Experimentally, ZnS (sphalerite, F-43m) has a band gap of 3.8 eV (p-type). Calculations on cubic zinc sulfide (+2.4% biaxial strain in the (001) plane) with PBEsol0 yield a calculated E$_{g}$ (direct) of 3.547 eV.

Calculations on ScIn$_{3}$O$_{6}$ (space group R3, #146) with DFT-PBE (remark: without LO-TO splitting) yield a highest Γ-point phonon frequency of 582 cm^-1.

When TiN (Fm-3m) is measured, the volume is 9.51 Å³/atom (diffraction). With DFT-PBE, we obtain for titanium nitride a V/N of 9.6 Å³/atom.

Calculations on TiZr$_{2}$O$_{6}$ (space group C222, #21) with DFT-PBEsol yield a V/N of 23.2 Å³/atom.